Computed values

CaRh2Ge2 [No. 139] by DFT-r2SCAN -> atomic volume 17.9 A^3/atom
Ca16Ge15SiN32 [No. 82] by r2SCANh -> atomic volume 13.0 A^3/atom
MnFePd5Cd [No. 123] by DFT-r2SCAN -> atomic volume 15.1 A^3/atom
BaSrLaBiO6 [No. 2] by DFT-r2SCAN -> atomic volume 16.5 A^3/atom
Mg4ZrN4 [No. 2] by DFT-r2SCAN -> atomic volume 12.8 A^3/atom
ZrSb2 [I4/mcm] by DFT-r2SCAN -> atomic volume 24.4 A^3/atom [experiment: ZrSb2 (Pnnm): volume 24.13 Å³/atom (diffraction)]
Bi4As2S3 [P-3m1] by rev-vdW-DF2 -> atomic volume 26.6 A^3/atom
andalusite-type Al2GeO5 by DFT-r2SCAN -> atomic volume 11.3 A^3/atom
InIrO4 [No. 13] by r2SCAN+rVV10 -> atomic volume 11.7 A^3/atom
InGe2Sb [I-42d] by r2SCAN+rVV10 -> atomic volume 28.7 A^3/atom
CaSnGeO5 [P-1] by DFT-HSE06 -> atomic volume 12.9 A^3/atom
Ti9C2N4 [P-3c1] by DFT-r2SCAN -> atomic volume 11.4 A^3/atom
Er4Sb3 [No. 220] by r2SCAN+rVV10 -> atomic volume 26.3 A^3/atom
CaAs3 [C2/m] by DFT-HSE06 -> atomic volume 23.6 A^3/atom [experiment: CaAs3 (P-1): volume 22.86 Å³/atom (diffraction)]
CuAuAl2O4 [P-6m2] by DFT-r2SCAN -> atomic volume 10.5 A^3/atom
CaLa2Mn6Rh7O24 [No. 148] by DFT-HSE06 -> atomic volume 10.8 A^3/atom
CdZnAsBr [No. 51] by DFT-r2SCAN -> atomic volume 28.3 A^3/atom
AgMgGaTe3 [No. 21] by r2SCAN+rVV10 -> atomic volume 31.2 A^3/atom
Cs7MnPd4I24 [No. 8] by HSEsol -> atomic volume 39.5 A^3/atom
Zn2InAsTe2 [No. 156] by DFT-r2SCAN -> atomic volume 28.6 A^3/atom
Ca4Ta6O19 [I23] by r2SCANh -> atomic volume 13.6 A^3/atom
LiMoN2 [No. 194] by DFT-r2SCAN -> atomic volume 9.5 A^3/atom
Sr2Hf7O16 [No. 148] by PBE0 -> atomic volume 12.5 A^3/atom
PbCu2Te3 [No. 44] by r2SCAN+rVV10 -> atomic volume 29.2 A^3/atom
Mg2ZnAs2 [P3m1] by DFT-r2SCAN -> atomic volume 19.9 A^3/atom
ReCo7Pd24 [No. 221] by DFT-r2SCAN -> atomic volume 14.3 A^3/atom
NO3Br [No. 19] by r2SCAN+rVV10 -> atomic volume 15.3 A^3/atom
BiMg2O4 [No. 227], spin-restricted by DFT-r2SCAN -> atomic volume 12.3 A^3/atom
Zr2MoPd [P4/mmm] by DFT-r2SCAN -> atomic volume 18.5 A^3/atom
K3AuSi4 [No. 59] by DFT-r2SCAN -> atomic volume 29.1 A^3/atom
K3BiO4 [No. 13] by DFT-r2SCAN -> atomic volume 17.3 A^3/atom [experiment: K3BiO4 (P-1): volume 18.71 Å³/atom (diffraction)]
Sn4Se3S [No. 160] by DFT-HSE06 -> atomic volume 28.4 A^3/atom